First-principles data

Compound; Symmetry; Case; measured; Theory; Remark; Result
LaV2Al20; Fd-3m; -; Debye temperature = 430 K (CeCr2Al20-type cubic, powder, calorimetric, heat capacity); HSE; -; T_D 560 K
MnWO4; P2/c; -; bulk modulus = 131 GPa (single crystal, high-pressure single-crystal diffraction of Macavei and Schulz); AM05, under hydrostatic pressure; -; bulk modulus B_0 125 GPa
Zr2SnC MAX phase; #194; -; -; BLYP; -; formation energy per atom -0.70 eV atom⁻¹
delafossite CuCrO2; -; -; highest zone-centre phonon = 702.7 cm⁻¹ (3-layer polytype, powder, Raman); HSEsol; without LO-TO splitting; ω_max(Γ) 734 1/cm
tetragonal DyVO4 (dysprosium vanadium oxide); #141; -; C66 = 15 GPa; r²SCAN0; -; "C33 353 GPa; C44 53.8 GPa; C66 18.8 GPa"
orthorhombic SrSn2Se4 (strontium tin selenide); #43; -; -; revPBE; it relaxed far from the starting structure; formation energy per atom -0.81 eV atom⁻¹
orthorhombic Ba2GdInSe5 (barium gadolinium indium selenide); #36; -; -; vdW-DF3-opt2; -; formation energy per atom -1.69 eV atom⁻¹
zinc blende MnS; -; -; -; HSE; in its own antiferromagnetic order; net magnetic moment μ 0.00 μB/atom
orthorhombic perovskite NaOsO3; -; -; bulk modulus = 152 GPa (orthorhombic perovskite, synchrotron XRD compression to 41 GPa); SCAN; -; bulk modulus B_0 177 GPa
TiCoSn; F-43m; -; -; PET-OMATPES (a learned potential that was trained on r²SCAN), at its own relaxed structure and not DFT's; -; formation energy per atom -0.29 eV atom⁻¹
Heusler Pd2TiSn; Fm-3m; -; -; vdW-DF2; -; cell volume per atom 18.4 Å^3/atom
perovskite TbScO3; -; -; TbScO3 (Pnma): optical gap = 5.61 eV (extrapolated as a direct edge, at an unstated temperature, by spectroscopic ellipsometry, on a film); B3LYP; 4f levels left out; theoretical bandgap energy 6.55 eV
orthorhombic IrSe2 (iridium selenide); #62; -; a = 20.94, b = 3.74, c = 5.93 Å (diffraction, on the paper's own axes); revPBE+D3; -; "unit-cell edge length a 20.828 Å; b 3.744 Å; c-axis lattice parameter 5.909 Å"
orthorhombic Ba5In4Te4S7; #44; -; a = 4.376, b = 39.11, c = 7.345 Å (293 K, diffraction, on the paper's own axes); RPBE; -; "unit-cell edge length a 4.474 Å; b 40.705 Å; c-axis lattice parameter 7.608 Å"
NaCl-type LiBr; -; -; bulk modulus = 23.8 GPa; r²SCAN0; -; bulk modulus B_0 28 GPa
orthorhombic Bi2I4O13; #19; using the r²SCAN-relaxed structure; -; G0W0@HSE06; -; theoretical smallest valence-to-conduction band separation at the same k-point 5.42 eV
EuWO4; I41/a; -; -; r²SCAN0; -; theoretical smallest valence-to-conduction band separation at the same k-point 3.15 eV
monoclinic In6S7 (indium sulfide); #11; -; -; vdW-DF-cx; -; formation energy per atom -0.58 eV atom⁻¹
orthorhombic CsCeCdSe3 (cesium cerium cadmium selenide); #63; -; band gap = 2.4 eV (orthorhombic); BEEF-vdW; -; theoretical smallest valence-to-conduction band separation at the same k-point 0.51 eV
beta-pyrochlore KOs2O6; -; -; volume = 14.25 Å³/atom (diffraction); r²SCAN; -; cell volume per atom 14.3 Å^3/atom
half-Heusler TiNiSn; F-43m; -; -; rev-vdW-DF2; -; "C33 228 GPa; C44 67.0 GPa; C66 67.0 GPa"
fluorite-type SrCl2; Fm-3m; -; C44 = 9.72 GPa (195 K, ultrasonic pulse echo); revTPSS; -; "C33 69.4 GPa; C44 10.0 GPa; C66 10.0 GPa"
spinel MnFe2O4; Fd-3m; -; -; HSEsol; -; "C33 246 GPa; C44 90.3 GPa; C66 90.3 GPa"
orthorhombic CuGeO3; -; -; volume = 11.98 Å³/atom (diffraction); LDA; -; cell volume per atom 11.4 Å^3/atom